defect chalcopyrite ZnIn2Te4
functional: r2SCAN0
calculated largest gap near EF: 2.743 eV
calculated HOMO-LUMO gap: 2.743 eV
expt.: band gap = 1.4 eV (indirect, photoconductivity)

Ag2Na2Cl3Br (Pmm2, no. 25), neutral Na-on-Ag antisite (Na_Ag) (next to 6 Cl), under +2.4% of biaxial strain in the (001) plane (on the ordered crystal's own axes), 32-atom cell
functional: PBE
calculated largest gap near EF: 2.284 eV
calculated HOMO-LUMO gap: 2.284 eV

SnSSe (P2_1/m, no. 11), P replacing Se (P_Se), 1 in 8
functional: r2SCAN+D3(BJ)
calculated largest gap near EF: 0.497 eV
calculated HOMO-LUMO gap: 0.254 eV
expt.: SnSSe (alloy, P-3m1): band gap = 1.59 eV (nanostructure, diffuse reflectance)

WMo3S8 (tungsten molybdenum sulfide) (Pmm2, no. 25), neutral W-on-Mo antisite (W_Mo) (site 1 of 3), 24-atom cell
functional: HSE06@PBE
calculated largest gap near EF: 1.371 eV
calculated HOMO-LUMO gap: 1.371 eV